[r2SCAN meta-GGA] Ni3Mg5O8 in R-3m, No. 166, neutral nickel-on-magnesium antisite (site 1 of 3), 32-atom cell, chemical potentials of the pure elements (remark: doubtful: two programs disagree under PBEsol): formation energy E_f = 3.75 eV
[optB86b-vdW] Ba2HgAsBi in Cc, No. 9: calculated electronic gap between occupied and empty levels = 0.000 eV
[r2SCAN meta-GGA] CoMo3 in Pm-3n, No. 223: density of states N(E) averaged over approximately EF ± 0.4 eV = 0.868 states/eV per atom, DOS spin polarization near EF = -18.00 %, highest spin moment of any atom = 1.689 μB
[TM] AlHf2N in R-3m, No. 166: density of states N(E) averaged over approximately EF ± 0.4 eV = 0.352 states/eV per atom
[DFT (PBEsol)] chalcopyrite cadmium tin phosphide, bismuth replacing phosphorus, on 1 of 16 sublattice sites: calculated electronic gap between occupied and empty levels = 0.171 eV, calculated widest DOS gap near the Fermi level EF = 0.201 eV; vs expt.: undoped CdSnP2 (I-42d): band gap 1.17 eV
[HISS] Bi3Co2MnS6 in C2/m, No. 12 (remark: doubtful): volume = 20.4 Å^3/atom
[PET-OMat-S (machine-learned potential)] Pt4PdMn in C2/m, No. 12 (remark: not the ground state): formation energy from the elements = -0.21 eV/atom
[PET-MAD-S 1.6 (machine-learned potential)] ScZr3Mg3 in Cmcm, No. 63: formation energy from the elements = -0.01 eV/atom